Simulation summary

fcc Fe (space group Fm$\bar{3}$m, cubic)
functional: DFT (PBE)
remark: not the ground state
elastic constant C12: 148.1 GPa
elastic constant C44: 182.0 GPa
largest spin moment on one atom: 1.039 μB
experiment: C12 = 122 GPa (γ (fcc), single crystal, 1428 K, adiabatic, approximate), C44 = 77 GPa (γ (fcc), single crystal, 1428 K, adiabatic, approximate), ordered moment = 0.7 μB (fcc, for Fe, metastable fcc phase)

Ni
functional: DFT (PBEsol)
elastic constant C12: 185.2 GPa
elastic constant C44: 151.8 GPa
largest spin moment on one atom: 0.659 μB
Poisson's ratio (Hill average): 0.294
longitudinal speed of sound in a polycrystal: 6.349 km/s
transverse speed of sound in a polycrystal: 3.430 km/s
experiment: C12 = 150 GPa (fcc, single crystal), C44 = 122 GPa (single crystal, 298 K, zero magnetic field), ordered moment = 0.62 μB (for Ni, neutron scattering), Poisson's ratio = 0.3 (annealed), longitudinal speed of sound = 6040 m/s (298 K), transverse speed of sound = 3.15 km/s